Simulation summary

Sb2Se2Te in R-3m was studied in PBE+D3(BJ), where its volume equals 28 Å³ per atom. As measured, Sb2Se2Te (R3m) has a volume of 28.79 Å³/atom (diffraction).
Within PBEsol, Hf2TaNbB8 (hafnium tantalum niobium boride) in Pmmm is found to have a volume of 9 Å³ per atom.
Within MACE-MPA-0 (machine-learned potential), the Sc-Hf-Co-In compound ScHfCo2In in Cmmm is found to have a volume of 17 Å³ per atom.
fcc Ir in Fm-3m was studied in SevenNet-l3i5 (machine-learned potential), where its volume equals 15 Å³ per atom. Measurements on Ir (Fm-3m) find a volume of 14.15 Å³/atom (diffraction).